Computed values

At the DFT (r2SCAN) level, BaSr2Tl3S3Cl3 in Cm, no. 8 ((001) biaxial strain, ε = +2%) shows a lowest optical phonon at the zone centre (negative if imaginary) of 39.45 cm⁻¹, a mean electronic relative permittivity of 4.113 and a long-wavelength refractive index (mean over directions) of 2.028.

At the hybrid DFT (HSE06) level, KBrCl2 in R-3m, no. 166 shows a mean electron effective mass of 1.01 electron masses.

According to PET-OMat-S+D3(BJ) (machine-learned potential), magnesium aluminum tin oxide (MgAl2SnO6) in P-3m1, no. 164 has a volume of 11.6 Å³ per atom.

At the DFT (LDA) level, AsFCl2 in Cm (remark: doubtful: it relaxed to a cell whose proportions differ from the given one's by over 8%) shows a volume of 22.2 Å³ per atom.

At the DFT (PBEsol) level, InAl2BAs4 in R3m, no. 160 shows a formation energy of -0.06 eV per atom.

According to HSE06+D3(BJ), NbMo3Se7Te in P3m1 (at 4.5 GPa) has a volume of 18.5 Å³ per atom.

According to rVV10, intermetallic Ti2TaCd in Fm-3m, no. 225 has a volume of 18.0 Å³ per atom.

At the hybrid DFT (HSE06) level, yttrium aluminum gallium carbide (Y6AlGaC2) in Fm-3m, no. 225 shows a theoretical band gap of 0.00 eV.

At the DFT (PBEsol) level, Pb3SiGe4 in Amm2, no. 38 shows a theoretical band gap of 0.00 eV.

At the r²SCAN+SOC level, calcium scandium copper silicide (CaScCu2Si2) in P-3m1, no. 164 shows a volume of 17.6 Å³ per atom.

According to DFT (PBEsol), Zn5In2S8 in I-4m2 has a bulk modulus of 58 GPa.

At the DFT (PBEsol) level, vanadium chromium boride (VCrB2) in Amm2, no. 38 (at p = 10 GPa) shows a lowest optical phonon at the zone centre (negative if imaginary) of 290.6 cm⁻¹.

At the DFT (LDA) level, strontium indium oxide (Sr2In2O5) in I-42m, no. 121 shows a mean electronic relative permittivity of 4.350, a long-wavelength refractive index (mean over directions) of 2.086 and a birefringence (extraordinary less ordinary index) of 0.029.

According to PET-MAD-S 1.6 (machine-learned potential), TaVGe2Si2 in Amm2, no. 38 has a lowest optical phonon at the zone centre (negative if imaginary) of 135.8 cm⁻¹.

According to DFT (r2SCAN), Cs2BiOF5 in I4mm, no. 107 has a static dielectric constant of 5.8.

At the r²SCAN+rVV10 level, titanium manganese telluride (TiMnTe4) in P-3m1, no. 164 (at p = 2 GPa) shows a lattice constant a of 3.794 Å, a lattice constant c of 12.32 Å, a density of 6.633 g/cm³, a mean distance to the nearest neighbour of 2.712 Å, a shortest distance from Te to its first shell of neighbours of 2.669 Å and a longest distance from Te to its first shell of neighbours of 2.755 Å.

At the DFT (r2SCAN) level, VTl2F4 in I4/mmm (+0.8% biaxial strain in the (001) plane) shows a lowest optical phonon at the zone centre (negative if imaginary) of 34.18 cm⁻¹.

At the EAM (force field) level, intermetallic Ag4CuAl5 in P-6m2, no. 187 (remark: doubtful: it relaxed to a cell whose proportions differ from the given one's by over 8%) shows an elastic constant C44 of 21.38 GPa, a Poisson's ratio (Hill average) of 0.368, a longitudinal speed of sound in a polycrystal of 4.830 km/s, a transverse speed of sound in a polycrystal of 2.204 km/s and an elastic Debye temperature of 291.4 K.

At the r²SCAN+rVV10+SOC level, NaLiZnGeSe4 in Pc, no. 7 shows a formation energy of -0.84 eV per atom.

According to DFT (LDA), CuGePS in R3m (+2.25% shear strain between [1-100] and [11-20]) has a density of states within about 0.2 eV of the Fermi level of 0.082 states/eV per atom.

At the SevenNet-0 (machine-learned potential) level, rubidium rhenium chloride (RbReCl6) in R-3, no. 148 shows a volume of 30.3 Å³ per atom.

At the LDA (VWN) level, NbW in Fd-3m shows a density of states within about 0.2 eV of the Fermi level of 0.632 states/eV per atom and a mean Fermi velocity of 7.570 10⁵ m/s.

According to DFT (LDA), GaAlAsSb in P3m1 has a mean electron effective mass of 0.13 electron masses.

At the MACE-MPA-0+D3(BJ) (machine-learned potential) level, Hf2ZrSSe5 in Cm, no. 8 (remark: without LO-TO splitting) shows a highest zone-center phonon frequency of 288 cm⁻¹.

According to PBEsol+D3(BJ)+SOC, NiAs-type BaO (ε_[1-100] = +1.2%, uniaxial) has a volume of 19.4 Å³ per atom.

According to hybrid DFT (HSE06), Cs3RbC4N4 in Fmm2 has a mean distance from Cs to its 8 nearest neighbours of 3.422 Å.

According to DFT (r2SCAN), beta-Ga2O3 (-4.5% (001) biaxial strain, out-of-plane dimension fixed) has a mean distance to the nearest neighbour of 1.829 Å, a shortest distance from Ga to its first shell of neighbours of 1.810 Å and a longest distance from Ga to its first shell of neighbours of 1.997 Å.

According to DFT (PBEsol), α-Ti (remark: doubtful) has a resistivity from phonons at 300 K (in the basal plane) of 58.32 μΩ cm, a resistivity from phonons at 300 K (along c) of 53.98 μΩ cm, an electron-phonon coupling constant λ of 0.739 and an electrons' mean free path at 300 K of 2.376 nm. Experimentally, Ti (P63/mmc) has a resistivity of 45.4 μΩ cm (hexagonal, single crystal, in the basal plane, 298 K), a resistivity of 48 μΩ cm (single crystal, along c, 273 K) and an electron–phonon coupling constant of 0.38 (by McMillan's formula, from Tc and Debye temperature, mu* = 0.13).

According to DFT (PBEsol), BaMgSn in P4/nmm has a formation energy of -0.63 eV per atom.

At the PBEsol+DMFT level, Nb4Mo3Ru in Pmmm shows a largest lasting moment of a d shell in the paramagnet of 0.112 μB, a largest instantaneous moment of a d shell of 1.742 μB and a mass enhancement of the quasiparticles of 1.105.

According to DFT (r2SCAN), intermetallic LaPtSn in P-6m2, no. 187 ((11-20) biaxial strain, ε = -2.4%) (remark: without LO-TO splitting) has a highest zone-center phonon frequency of 176 cm⁻¹.

At the rVV10 level, YHCl2 in P6_3/mmc, no. 194 shows a theoretical smallest direct gap of 4.016 eV.